Computed values

At the r2SCAN0 level, B11 AuTi (P4/nmm) shows an atomic volume of 16.6 Å3/atom. Measurements on AuTi (Pm-3m) find a volume of 17.23 Å³/atom (diffraction).
At the BEEF-vdW level, sursassite Al3H3Mn2O14Si3 shows an atomic volume of 9.5 Å3/atom. When it is measured, the volume is 9.33 Å³/atom (diffraction).
At the r2SCAN-L level, B20 CoSi (P213) shows an atomic volume of 10.7 Å3/atom.
According to PBE, perovskite O3ScTb has an atomic volume of 12.6 Å3/atom. Experiment gives it a volume of 12.39 Å³/atom (diffraction).